Calculated properties

Hf2ZrS4Te2 (C2/m), sheet, 2 layers by r2SCAN+D3(BJ) => ionisation energy 5.78 eV
Zn5Se2Te3 (11-20) surface (R3m), 6.4 Å film by DFT-PBE => ionisation energy 5.41 eV
MgPbS2 (010) surface (Pmmn), 11.4 Å film by HSE06@PBE => ionisation energy 4.99 eV
InGaSeTe (Cm), nanosheet, 2 layers by optB88-vdW => ionisation energy 5.34 eV
Cs2FI (11-20) surface (R-3m), 9.6 Å film by DFT (LDA) => ionisation energy 5.37 eV
HInO2 (100) surface (Pmn21), 11.7 Å film by revPBE+D3(BJ) => ionisation energy 6.06 eV
CsKF2 (110) surface (P4/mmm), 11.7 Å film by DFT-PBE => ionisation energy 5.27 eV
alpha-tin selenide (Pnma), nanosheet, 1 layer by rev-vdW-DF2 => ionisation energy 4.49 eV; vs lab value: SnSe (orthorhombic (GeS-type, Pnma)): ionisation energy 4.92 eV ((100) face, XPS secondary cut-off)
CuInTe2 (copper indium telluride) (P-4m2), nanosheet, 3 layers by PBEsol+D3(BJ) => ionisation energy 4.21 eV
BiSb3O4Br4, nanosheet by HSE03 (remark: doubtful) => ionisation energy 7.12 eV
SrZrO2 (11-20) surface (R3m), 5.5 Å film by DFT-r2SCAN => ionisation energy 2.70 eV
GeSiO4 (Cmmm), (100) surface, 6.1 Å film by WC => ionisation energy 8.17 eV
tetragonal bismuth oxyiodide, nanosheet, 2 layers by PBE+D3(BJ) => ionisation energy 6.28 eV
CdS (cadmium sulfide) (P63/mmc), (11-20) surface plane, 11.5 Å film by DFT-PBE => ionisation energy 6.15 eV; vs lab value: CdS (P63mc): ionisation energy 7.26 eV (photoemission)
zinc-blende aluminum phosphide (110) surface (F-43m), 5.8 Å film by DFT (LDA) => ionisation energy 5.62 eV
TiSnS4 (110) surface (Imma), 10.0 Å film by DFT (LDA) => ionisation energy 6.38 eV
BiSbOS2, nanosheet by DFT-r2SCAN (remark: doubtful) => ionisation energy 5.01 eV
HfSTe, nanosheet by DFT-PBE (remark: doubtful) => ionisation energy 4.73 eV
MgZnO2 (11-20) surface (R3m), 4.9 Å film by HSE06@PBE => ionisation energy 6.92 eV
MoW2S6, neutral sulfur on the molybdenum site (S_Mo) in a sheet, 36-atom cell by DFT-PBE => ionisation energy 5.23 eV
wurtzite GaAs (P63mc), (10-10) surface, 13.8 Å film by DFT-PBEsol => ionisation energy 4.87 eV; vs lab value: GaAs (F-43m): ionisation energy 5.5 eV (photoemission threshold)
Ba2LaNbO6 (010) surface (C2/m), 9.2 Å film by DFT-PBEsol => ionisation energy 4.77 eV
alpha-sodium aluminate (11-20) surface, 8.6 Å film by PBEsol+D3(BJ) => ionisation energy 4.91 eV
Hg2Zn3S4Se (010) surface (Imm2), 5.9 Å film by SCAN => ionisation energy 5.54 eV